Calculated properties

[r2SCAN] Rb2Mo3O10 (space group C2/c): ρ = 3.88 g/cm^3, formation energy with respect to competing phases = -6 meV per atom, E_coh per atom = 5.33 eV/atom
[r2SCAN] Zr2Al5Si (space group No. 115): ρ = 4.24 g/cm^3, formation energy with respect to competing phases = 17 meV per atom, E_coh per atom = 4.75 eV/atom, total density of states (TDOS) at EF = 0.20 per eV per atom
[r2SCAN] SrSb3 (space group C2/m): V/N = 33.0 Å³/atom
[r2SCAN] zirconium germanate (ZrGeO4) (space group No. 65): ρ = 5.67 g/cm^3, formation energy with respect to competing phases = 146 meV per atom, E_coh per atom = 6.14 eV/atom
[r2SCAN+rVV10] rooseveltite (bismuth arsenate), window: 700 1400: phonon frequency ω of the strongest Raman-active mode with 700 < ω < 1400 cm⁻¹ = 843 cm⁻¹, dS/dΩ of the strongest Raman line within 700–1400 cm⁻¹ = 284.2 10⁻⁹ per cm and steradian, total Raman scattering efficiency in the 700–1400 cm⁻¹ range (excluding LO modes) = 503.6 10⁻⁹ per cm and steradian, integrated intensity of the strongest Raman peak between 700 and 1400 cm⁻¹ relative to the whole spectrum = 19 %, highest Γ-point phonon frequency without LO–TO splitting = 850 cm⁻¹
[r2SCAN] Ag5InSn (space group C2/c), (101) surface (remark: perhaps lowered by a distortion): surface energy σ = 0.75 J/m²
[r2SCAN+rVV10] ZnInNS (space group No. 160): computed energy band gap = 0.32 eV
[r2SCAN] AlBO3 (space group C2/c): compression modulus = 266 GPa; vs measured: AlBO3 (R-3c): bulk modulus = 207.2 GPa (synchrotron powder XRD in a diamond anvil cell at room temperature)
[an optimally tuned hybrid with spin-orbit coupling] YLF (YLF): computed energy band gap = 13.44 eV; vs measured: band gap = 10.0 eV (scheelite)
[r2SCAN+rVV10] Cu2AuTaTe4 (space group No. 28): E_f = -0.27 eV/atom
[r2SCAN] TeSe2 (space group No. 2): computed Eg (direct) = 0.83 eV
[r2SCAN+rVV10] HgTaHS2 (space group No. 160): G = 23 GPa, E = 60 GPa
[r2SCAN] ordered PbSn0.5Ge0.5Te2(11-3) slab (space group No. 8) (remark: perhaps lowered by a distortion): surface energy σ = 0.28 J/m²
[r2SCAN+U] Ca8Cr3RhV4O24 (space group No. 2) (remark: without LO-TO splitting): highest optical phonon frequency at Γ = 771 cm⁻¹
[linear response in r2SCAN] LaCu2P2 (space group No. 139): electron-phonon mass enhancement parameter λ = 0.49
[SCAN] Nd2MnN2 (space group No. 139) (remark: 4f moments left out): magnetic moment per atom = 0.00 μB per atom